DFT results

At the PBEsol level, Cl substituting for Br in a sheet of LiO4Br (1 in 4) shows an a of 4.370 Å, a thickness between the outermost atoms of 1.908 Å, an average distance from the impurity site to the 4 nearest atoms of 1.455 Å and a relative change in area per atom of -1.692 %.
According to PBE, Pd₂CoTi₃Ge₃ (Amm2, no. 38) has an a of 3.732 Å, a lattice parameter b of 11.46 Å, a c lattice constant of 6.384 Å, a density of 7.703 g/cm3, a mean nearest-neighbour (NN) spacing of 2.495 Å and a shortest interatomic distance d_min of 2.371 Å.
At the PBEsol level, Y₂La (P6̄m2, no. 187) shows an a of 3.613 Å and a c lattice constant of 17.23 Å.
At the r2SCAN level, a substitutional Y impurity at the Ta site (Y_Ta) in a sheet of SnTaS₄ (1-in-6 replacement) shows an a of 3.622 Å, a lattice parameter b of 6.462 Å, a thickness between the outermost atoms of 3.138 Å, an average distance from the impurity site to the 6 nearest atoms of 2.723 Å and a relative change in area per atom of 1.501 %.
According to PBE, a substitutional Ge impurity at the P site (Ge_P) in wurtzite InP (12.5% Ge-doped) has an a of 4.208 Å, a c lattice constant of 7.006 Å, an average distance from the impurity site to the 4 nearest atoms of 2.634 Å and a relative change in mean atomic volume of 1.623 %.
At the PBEsol level, Zr₈C₃N₅ (Cm, no. 8) shows an a of 10.79 Å, a lattice parameter b of 3.251 Å, a c lattice constant of 11.26 Å and an interaxial angle β in the conventional cell of 100.0 degrees.
According to PBE, Heusler SnNi₂V (Fm3̄m, no. 225) has an a of 6.046 Å, a density of 8.625 g/cm3, a mean nearest-neighbour (NN) spacing of 2.618 Å and a mean bond length at the Ni site for 8-fold coordination of 2.618 Å. When SnNi2V (Fm-3m) is measured, a = 6.035 Å (diffraction).
At the PBE+D3(BJ) level, MoNbS₄ (Cm, no. 8) shows an a of 11.82 Å, a lattice parameter b of 3.231 Å, a c lattice constant of 5.609 Å, a density of 4.980 g/cm3, a mean nearest-neighbour (NN) spacing of 2.416 Å and an interaxial angle β in the conventional cell of 99.22 degrees.
According to r2SCAN, Na₂CO₃ (P6₃/mmc, no. 194) has an a of 5.217 Å, a c lattice constant of 6.096 Å, a density of 2.450 g/cm3, a mean nearest-neighbour (NN) spacing of 1.680 Å and a mean bond length at the Na site for 6-fold coordination of 2.458 Å. Experiment gives Na2CO3 (P63/mmc) a = 5.22, c = 6.75 Å (α, Na2SO4(I) type, high-temperature hexagonal phase). Experiment gives Na2CO3 (C2/m) a density of 2.533 g/cm³.
According to PBE, MoRu (P-6m2) has an a of 2.771 Å, a c lattice constant of 4.447 Å, a density of 11.06 g/cm3, a mean nearest-neighbour (NN) spacing of 2.739 Å and a shortest interatomic distance d_min of 2.739 Å.
At the PBEsol level, Mg2AlIn (P2/m) shows an a of 5.142 Å, a lattice parameter b of 3.201 Å and a c lattice constant of 5.497 Å.
According to PBEsol, Ga₂NP (P3m1, no. 156) has an a of 3.503 Å, a c lattice constant of 5.840 Å, a density of 4.935 g/cm3, a mean nearest-neighbour (NN) spacing of 2.064 Å and a shortest interatomic distance d_min of 1.954 Å.
According to PBEsol, rock-salt NaBr (Fm3̄m, no. 225) has an a of 5.934 Å, a density of 3.270 g/cm3, a mean nearest-neighbour (NN) spacing of 2.967 Å and a mean bond length at the Br site for 6-fold coordination of 2.967 Å. As measured, it has a = 5.96 Å (cubic, single crystal) and a density of 3.21 g/cm³ (NaCl type).
At the r2SCAN level, ordered CdS₀.₇₅Se₀.₂₅ (Pmm2, no. 25) shows an a of 4.202 Å, a lattice parameter b of 8.408 Å and a c lattice constant of 5.935 Å.
According to PBEsol, SnGe₂C₃ (Cc, no. 9) has an a of 5.776 Å, a lattice parameter b of 10.02 Å and a c lattice constant of 5.764 Å.
At the LDA level, a substitutional Pt impurity at the Ni site (Pt_Ni) in NiRu (R3̄m, no. 166) (12.5% platinum-substituted, -0.8% equibiaxial strain in (0001) ∥ cubic {111}) shows an a of 2.549 Å, a c lattice constant of 12.63 Å, an average distance from the impurity site to the 12 nearest atoms of 2.586 Å and a relative change in mean atomic volume of 1.803 %.
According to PBEsol, a substitutional Cr impurity at the vanadium site (Cr_V) in V₂CP MAX phase (P6₃/mmc, no. 194) (6.25% Cr-doped) has an a of 3.026 Å, a c lattice constant of 10.83 Å, an average distance from the impurity site to the 3 nearest atoms of 2.007 Å and a relative change in mean atomic volume of -0.377 %.
According to PBE, AlTlPAs (Pmm2, no. 25) has an a of 4.139 Å, a lattice parameter b of 4.187 Å and a c lattice constant of 5.947 Å.
At the PBE level, AlInS₃ (R3̄, no. 148) shows an a of 6.342 Å and a c lattice constant of 17.29 Å.
According to PBEsol, ordered Cd₀.₅Hg₀.₅S₀.₅Te₀.₅ (Pmm2, no. 25) has an a of 4.383 Å, a lattice parameter b of 4.385 Å and a c lattice constant of 6.153 Å.
At the PBEsol level, AlGa₂NAs₂ (I4̄m2, no. 119) shows an a of 3.738 Å and a c lattice constant of 15.81 Å.
At the PBEsol level, a substitutional Al impurity at the Ge site (Al_Ge) in scheelite-type HfGeO₄ (1-in-4 replacement) shows an a of 4.849 Å, a c lattice constant of 10.39 Å, an average distance from the impurity site to the 4 nearest atoms of 1.802 Å and a relative change in mean atomic volume of -0.139 %.
At the PBEsol level, Al₂Ga₄N₃P₃ (P3m1, no. 156) shows an a of 3.500 Å and a c lattice constant of 17.35 Å.
At the PBEsol level, Pt₂MoSi₃ (Pmc2₁, no. 26) shows an a of 3.493 Å, a lattice parameter b of 9.139 Å and a c lattice constant of 5.465 Å. Measurements on it find a = 3.484, b = 9.151, c = 5.482 Å (293 K, diffraction, on the paper's own axes).
At the PBE+D3(BJ) level, a substitutional Se impurity at the S site (Se_S) (next to 3 W) in ordered W₀.₅Mo₀.₅S₂ (P6̄m2, no. 187) (1-in-16 replacement) shows an a of 3.158 Å, a c lattice constant of 12.15 Å, an average distance from the impurity site to the 3 nearest atoms of 2.528 Å and a relative change in mean atomic volume of 0.922 %.
According to PBE, La substituting for Y in YCrO4 (I41/a) (1 in 4) has an a of 5.083 Å, a c lattice constant of 11.51 Å, an average distance from the impurity site to the 8 nearest atoms of 2.492 Å and a relative change in mean atomic volume of 3.354 %.
According to PBE, MgBaNa₂P₂O₈ (P3̄, no. 147) has an a of 5.352 Å, a c lattice constant of 7.069 Å, a density of 3.764 g/cm3, a mean nearest-neighbour (NN) spacing of 1.805 Å and a mean bond length at the P site for 4-fold coordination of 1.556 Å. Experimentally, it has a = 5.304, c = 6.992 Å (diffraction).
At the PBEsol level, BiPbAg₂Li₄ (R3m, no. 160) shows an a of 4.711 Å, a c lattice constant of 23.21 Å, a density of 7.366 g/cm3, a mean nearest-neighbour (NN) spacing of 2.862 Å and a shortest interatomic distance d_min of 2.842 Å.
According to PBEsol, a substitutional Al impurity at the Ge site (Al_Ge) in Na₂GeO₃ (Cm, no. 8) (1-in-6 replacement) has an a of 6.286 Å, a lattice parameter b of 10.78 Å, a c lattice constant of 4.934 Å, an average distance from the impurity site to the 4 nearest atoms of 1.765 Å and a relative change in mean atomic volume of 0.142 %.
According to PBEsol, a substitutional P impurity at the C site (P_C) in Mg₂Ag₂CO (R3m, no. 160) (ε_biaxial = -0.8%, strain plane (0001) in the ordered-cell basis, doping level 1/4) has an a of 3.186 Å, a c lattice constant of 30.81 Å, an average distance from the impurity site to the 6 nearest atoms of 2.473 Å and a relative change in mean atomic volume of 2.372 %.
At the PBEsol level, Si4GeC (Pm) shows an a of 7.467 Å, a lattice parameter b of 3.192 Å and a c lattice constant of 8.396 Å.
According to r2SCAN, α-cristobalite SiO₂ (P4₁2₁2, no. 92) has an a of 4.990 Å, a c lattice constant of 6.932 Å, a density of 2.312 g/cm3, a mean nearest-neighbour (NN) spacing of 1.612 Å and a shortest interatomic distance d_min of 1.612 Å. Measurements on it find a = 4.97, c = 6.93 Å (α-cristobalite, 298 K) and a density of 2.26 g/cm³ (cristobalite, X-ray density, phase in fly ash sintered at 1200 C, X-ray diffraction).